GGA-PBEsol gives ordered Sc0.5In0.5N (No. 166) (+0.75% biaxial strain in the (0001) plane) a computed smallest valence-to-conduction band gap at the same k-point of 2.402 eV.

GGA-PBE gives NaPS3 (No. 12) a computed smallest valence-to-conduction band gap at the same k-point of 2.101 eV.

PBE0@PBE gives AlGa2Sb3 (No. 44) (at 4.5 GPa) a computed smallest valence-to-conduction band gap at the same k-point of 2.051 eV.

GGA-PBEsol gives Hf2ScKSe6 (No. 38) (on the lattice of KYHf2Se6) (remark: doubtful: the gap is so narrow that the bands may be crossed or inverted) a computed smallest valence-to-conduction band gap at the same k-point of 0.746 eV.

HSE06@PBE gives B3P2As (No. 44) a computed smallest valence-to-conduction band gap at the same k-point of 2.583 eV.

HSE06@PBE predicts that Cd2Y2RbKAs4 (No. 8) has a computed smallest valence-to-conduction band gap at the same k-point of 1.384 eV.

GW (G₀W₀@PBE) predicts that In2GaAlN4 (Cm) (+2% uniaxial strain along [100]) has a computed smallest valence-to-conduction band gap at the same k-point of 1.301 eV.

HSE06 hybrid DFT predicts that ordered InAs0.75P0.25 (No. 215) has a computed smallest valence-to-conduction band gap at the same k-point of 0.386 eV.

GGA-PBEsol predicts that cassiterite (tin dioxide) (+1.5% biaxial strain in the (001) plane, other dimensions held) has a computed smallest valence-to-conduction band gap at the same k-point of 0.316 eV. In the lab, unstrained SnO2 (P42/mnm) shows a band gap of 3.6 eV (300 K, optical).

GGA-PBE gives PbFCl-type zirconium oxysulfide (-1% biaxial strain in the (001) plane) a computed smallest valence-to-conduction band gap at the same k-point of 0.714 eV.

HSE06@PBE predicts that zinc-blende ZnSe (F-43m) has a computed smallest valence-to-conduction band gap at the same k-point of 2.378 eV. In the lab, it shows a band gap of 2.67 eV (zincblende).

GGA-PBEsol gives HgNa2I4 (No. 82) (-1% biaxial strain in the (001) plane) a computed smallest valence-to-conduction band gap at the same k-point of 2.216 eV.

GGA-PBEsol predicts that orthorhombic lanthanum scandate has a computed smallest valence-to-conduction band gap at the same k-point of 3.935 eV. In the lab, LaScO3 (Pnma) shows a band gap of 6.0 eV (onset of optical conductivity).

GFN1-xTB (tight binding) gives zinc-blende GeC (F-43m) a computed smallest valence-to-conduction band gap at the same k-point of 3.020 eV.

HSE06 hybrid DFT gives Ag3IBr2 (No. 164) a computed smallest valence-to-conduction band gap at the same k-point of 1.539 eV.

GGA-PBE gives cubic SrZrO3 (Pm-3m) a computed smallest valence-to-conduction band gap at the same k-point of 3.655 eV.

HSE06 hybrid DFT gives Hf2SrBaO6 (No. 123) a computed smallest valence-to-conduction band gap at the same k-point of 5.509 eV.

GGA-PBEsol predicts that PbGe4Se3Te2 (R3m) (+2.4% biaxial strain in the (0001) plane) has a computed smallest valence-to-conduction band gap at the same k-point of 0.335 eV.

GGA-PBEsol gives ordered Hg0.5Zn0.5S (No. 8) (-3% uniaxial strain along [010]) a computed smallest valence-to-conduction band gap at the same k-point of 0.364 eV.

WC gives CdZnTe2 (P3m1) a computed smallest valence-to-conduction band gap at the same k-point of 0.498 eV.

DFT-LDA gives 3C-SiC (F-43m) a computed smallest valence-to-conduction band gap at the same k-point of 4.526 eV. Measurements on it find a smallest direct gap of 5.8 eV (3C, X5v-X1c critical point transition, assigned with band calculation, reflectivity).

HSEsol gives a sheet of SnGeBi4Te8 (-1% uniaxial strain in its plane, at right angles to a shortest lattice vector) a computed smallest valence-to-conduction band gap at the same k-point of 0.699 eV.

HSE06@PBE gives MgB2SnO6 (R-3) a computed smallest valence-to-conduction band gap at the same k-point of 5.474 eV.

GW (G₀W₀@LDA) predicts that cubic barium titanate (+1.5% biaxial strain in the (110) plane, other dimensions held) has a computed smallest valence-to-conduction band gap at the same k-point of 3.123 eV. Experimentally, unstrained BaTiO3 (Pm-3m) has a band gap of 3.41 eV (thermal gap from high-temperature equilibrium conductivity (above 600 C), conductivity minimum vs PO2).

HSE06@PBE predicts that ordered W0.5Mo0.5Se2 (No. 187) has a computed smallest valence-to-conduction band gap at the same k-point of 1.688 eV. As measured, W0.5Mo0.5Se2 (alloy, P63/mmc) has a smallest direct gap of 1.56 eV (optical absorption at room temperature).

PBEsol0 gives In6SbAs2P3 (No. 157) a computed smallest valence-to-conduction band gap at the same k-point of 0.989 eV.

revTPSS predicts that Ti2SnPbO6 (No. 123) has a computed smallest valence-to-conduction band gap at the same k-point of 1.246 eV.

PBEsol0 predicts that Sc2BiLaO6 (No. 164) has a computed smallest valence-to-conduction band gap at the same k-point of 4.081 eV.

HSE06+D3(BJ) gives ordered Cd0.5Hg0.5Se (No. 156) a computed smallest valence-to-conduction band gap at the same k-point of 0.641 eV.

HSE06 hybrid DFT predicts that Na3AsP2H18 (No. 164) (+1.5% biaxial strain in the (10-10) plane) has a computed smallest valence-to-conduction band gap at the same k-point of 1.457 eV.

HSE06 hybrid DFT gives ordered GeS0.5Se0.5 (No. 31) a computed smallest valence-to-conduction band gap at the same k-point of 1.683 eV. In experiments on GeS0.5Se0.5 (alloy, Pnma), the smallest direct gap is 1.38 eV (polarised absorption and photoreflectance).

HSE06 hybrid DFT predicts that zircon-type ScPO4 (I41/amd) (+1% biaxial strain in the (001) plane, other dimensions held) has a computed smallest valence-to-conduction band gap at the same k-point of 6.926 eV.